When a (100)-oriented GaAlAsSb surface (No. 25) (10.5 Å slab) is calculated with HISS, the theoretical energy band gap is 1.22 eV.

When a (10-10)-oriented surface of scandium silver indium oxide ScAg₂InO₄ (No. 164) (5.6 Å slab) is calculated with HSE06, the theoretical energy band gap is 2.16 eV.

When a (11-20)-oriented Hf₄AlC₂Se surface (No. 187) (5.0 Å slab) is calculated with HISS, the theoretical energy band gap is 0.00 eV.

When a (10-10)-oriented surface of cesium bromide (CsBr) (No. 194) (12.9 Å slab) is calculated with MS2, the theoretical energy band gap is 4.33 eV. When bulk CsBr (Pm-3m) is measured, the band gap is 7.3 eV.

We ran rSCAN on hafnium disilicide (HfSi₂) (No. 11) and found that its theoretical energy band gap is 0.00 eV. Experimentally, HfSi2 (Cmcm) has a band gap of 0 eV (metallic, no gap).

When MnRuCoGa intermetallic (No. 216) is calculated with HISS, the theoretical energy band gap is 0.00 eV.

We ran HSE06+D3 on a 2D sheet of Hf₂S₃Se (No. 6) (number of layers: 1) and found that its theoretical energy band gap is 1.73 eV.

We ran HSE06 on a (100)-oriented surface of CoIn₂ intermetallic (No. 70) (5.2 Å slab) and found that its theoretical energy band gap is 0.00 eV.

We ran HSE06 on a (001)-oriented surface of NbRhPt₃ intermetallic (No. 63) (5.8 Å slab) and found that its theoretical energy band gap is 0.00 eV.

When a (100)-oriented In₅AsSb₄ surface (No. 82) (5.1 Å slab) is calculated with HSE06, the theoretical energy band gap is 0.55 eV.

When In₃AlSb₂As₂ (No. 38) is calculated with HSE06, the theoretical energy band gap is 0.34 eV.

We ran HSE06 on Ag₄Zn intermetallic (No. 12) and found that its theoretical energy band gap is 0.00 eV.

When a (110)-oriented RbKBrI surface (No. 123) (6.9 Å slab) is calculated with HSE06+D3(BJ), the theoretical energy band gap is 5.09 eV.

When the magnesium lanthanum copper arsenide MgLaCuAs₂ (No. 156) is calculated with mBJ, the theoretical energy band gap is 0.86 eV.

When a (110)-oriented surface of V₂Ir₃Al intermetallic (No. 123) (7.9 Å slab) is calculated with HSEsol+SOC, the theoretical energy band gap is 0.00 eV.

When CdAlAsSe (No. 160) is calculated with PBEsol, the theoretical energy band gap is 1.03 eV.

We ran PBEsol on a (10-10)-oriented surface of Mg₅Zn intermetallic (No. 155) (9.2 Å slab) and found that its theoretical energy band gap is 0.00 eV.

We ran HSE06 on a slab model of the (001) surface of barium cobalt nitride Ba₂CoN₂ (thickness t ≈ 13 Å (ordered-cell indices)) (remark: doubtful) and found that its theoretical energy band gap is 0.89 eV.

We ran HSE06 on a (11-20)-oriented surface of hafnium zirconium nitride HfZrN (No. 156) (14.5 Å slab) and found that its theoretical energy band gap is 0.00 eV.

We ran r2SCAN+D3(BJ) on a sheet of Mo3S3SeTe2 (Cm) (1 layer) and found that its theoretical energy band gap is 1.46 eV.

We ran HSE06 on Ca₅Mg₄Al intermetallic (No. 123) and found that its theoretical energy band gap is 0.00 eV.

When a (11-20)-oriented surface of ScPt₄Al₃ intermetallic (No. 166) (8.6 Å slab) is calculated with HSE06, the theoretical energy band gap is 0.00 eV.

When Hf3S5Te (R3) is calculated with HSE06+D3, the theoretical energy band gap is 1.45 eV.

We ran PBEsol on the (010) surface of CsHgBrI2 (P21/m) (16.8 Å film) and found that its theoretical energy band gap is 2.12 eV.

When a (100)-oriented Ge₄Si surface (No. 12) (hydrogen-terminated film, 11.5 Å thick) is calculated with PBEsol, the theoretical energy band gap is 0.92 eV. Experiment gives bulk Ge0.8Si0.2 (diamond, random alloy, Fd-3m) a band gap of 0.85 eV (300 K).

When LaY₂Fe₄Ni₅ intermetallic (No. 5) is calculated with r²SCAN, the theoretical energy band gap is 0.00 eV.

We ran HSE06 on a slab model of the (11-20) surface of hafnium nitride (HfN) (thickness ~8 Å, Mo replacing the outermost Hf atoms) and found that its theoretical energy band gap is 0.00 eV.

We ran PBEsol on a (10-10)-oriented surface of Y₃Pt₂AgIn₃ intermetallic (No. 189) (20.0 Å slab) and found that its theoretical energy band gap is 0.00 eV.

We ran HSEsol on a (010)-oriented surface of cobaltite (cobalt sulfarsenide) (16.5 Å slab) and found that its theoretical energy band gap is 1.00 eV. Experimentally, bulk CoAsS (cobaltite, Pca21) has a band gap of 0.75 eV (298 K).

We ran HSE06 on a (100)-oriented surface of calcium ruthenium rhodium carbide CaRuRhC₂ (No. 119) (14.8 Å slab) and found that its theoretical energy band gap is 0.00 eV.

When a (100)-oriented surface of Pd₅Au intermetallic (No. 12) (6.8 Å slab) is calculated with HSE06, the theoretical energy band gap is 0.00 eV.

When Cd₄SSe₂Te (No. 38) is calculated with r²SCAN, the theoretical energy band gap is 0.63 eV.